Calculations on CoNiAl2 [Pm] (+0.8% biaxial strain in the (001) plane) with PBEsol yield an average volume per atom of 12.2 Å³/atom.

With r²SCAN, we obtain for high quartz (SiO$_{2}$) a lattice constant a of 5.062 Å, a lattice constant c of 5.544 Å, a theoretical density of 2.433 g/cm³, a mean distance to the closest neighbouring atom of 1.609 Å and a shortest Si nearest-neighbor distance of 1.609 Å. When SiO2 (P6422) is measured, a = 5.02, c = 5.48 Å (β-quartz, single crystal, high-temperature phase, stable above 573 C) and the density is 2.53 g/cm³ (β-quartz, high-temperature form).

With r²SCAN, we obtain for NaNb$_{4}$O$_{5}$F [P4/mmm] a lattice constant a of 4.154 Å, a lattice constant c of 8.237 Å, a theoretical density of 5.767 g/cm³, a mean distance to the closest neighbouring atom of 2.158 Å, a min. F–1NN distance of 2.137 Å and a longest center-to-vertex distance in the F coordination polyhedron of 2.137 Å.

Calculations on CoPd$_{2}$NiGe$_{4}$ [Pm] (-1% biaxial strain in the (001) plane) with PBEsol yield a longest center-to-vertex distance in the Co coordination polyhedron of 2.897 Å and a strain perpendicular to the (001) plane of 1.169 %.

With SevenNet-0 (machine-learned potential), we obtain for AgCdVO$_{4}$ [Pnma] (-3.6% uniaxial strain along [001], other dimensions held) a strain energy of 6.849 meV per atom and a σ$_{uniaxial}$ (tensile > 0) of -4.394 GPa.

Calculations on Sr2PtTeO6 [I4/m] (+1.5% biaxial strain in the (100) plane) with PBE (remark: doubtful: the gap is so narrow that the bands may be crossed or inverted) yield a computed E$_{g}$ (direct) of 0.115 eV.

Calculations on hexagonal CdTe (-0.5% biaxial strain in the (0001) plane) with PBEsol yield an average volume per atom of 34.0 Å³/atom. Measurements on unstrained CdTe (F-43m) find a volume of 34.01 Å³/atom (diffraction).

With PET-OMAD-S (machine-learned potential), we obtain for Tl2In2IClBr2 [P4mm] (-1.2% uniaxial strain along [110]) a strain energy of 0.359 meV per atom and a σ$_{uniaxial}$ (tensile > 0) of -0.310 GPa.

With r²SCAN, we obtain for a two-dimensional structure of InGaTe$_{3}$ (remark: doubtful) a VBM depth below vacuum of 5.63 eV.

Calculations on Ho$_{4}$NiGa$_{12}$ [Im$\bar{3}$m] with PBE yield a lattice constant a of 8.571 Å.

Calculations on ordered PtGe$_{0.375}$Si$_{0.625}$ [Cm] with PBEsol yield a mean bond length between the Pt site and its 10 nearest neighbours of 2.694 Å.

With GFN1-xTB (tight binding), we obtain for Bi$_{2}$Te$_{3}$ [R$\bar{3}$m] a lowest optical phonon frequency at Γ (imaginary shown as negative) of 46.05 cm-1.